Crystal; Symmetry; System; Method; Remark; Theoretical energy band gap [eV]; experimental value
ordered AgGaSe0.5S1.5; P1; -; PBE0; -; 0.00; -
wurtzite zinc oxide; -; at 10 GPa; HSE06@PBE; -; 2.62; ZnO (wurtzite, P63mc) at ambient pressure: band gap = 3.4 eV (300 K)
NiCoRuAl3; P4mm; -; r²SCAN; -; 0.00; -
Bi2FeAlO6; R3; -; HSE; not the ground state; 3.08; -
SnGeSe2; Pmc21; -; HSE06@PBE; -; 0.99; -
HfSnO4; P-3m1; -; GLLB-SC; -; 4.38; -
Ge2Bi2Te5; Cm; -; HSE06@PBE; doubtful; 0.48; -
A15 V3Ir; Pm-3n; -; RPBE; -; 0.00; band gap = 0 eV (A15, a metal, no gap)
ordered HfSTe0.5Se0.5; P3m1; -1.2% biaxial strain in the (0001) plane; PBE+D3(BJ); -; 0.00; -
ZnCdGeSiO6; R3; +2% uniaxial strain along [0001]; r²SCAN+rVV10; -; 3.01; -
Ti2Ni2InP; R3m; on the lattice of Ti2Ni2AlP; r²SCAN; -; 0.32; -
ordered Ge0.875Si0.125; P3m1; +1% biaxial strain in the (0001) plane; HSE; -; 0.46; -
Bi-IV; Cmce; +1% biaxial strain in the (100) plane; GGA-PBEsol; -; 0.00; Bi (phase not stated): band gap = 0.8 eV (monolayer, planar honeycomb bonded to SiC(0001), topologically nontrivial gap)
tetragonal calcium manganite; -; -; GGA-PBE; -; 0.56; CaMnO3 (Pnma): band gap = 1.55 eV (onset of optical conductivity)
SnGeSeTe; Pmn21; -1% uniaxial strain along [001]; HSE06@PBE; -; 0.54; -
Al3P2As; P3m1; -3.6% biaxial strain in the (0001) plane, other dimensions held; GGA-PBE; -; 0.97; -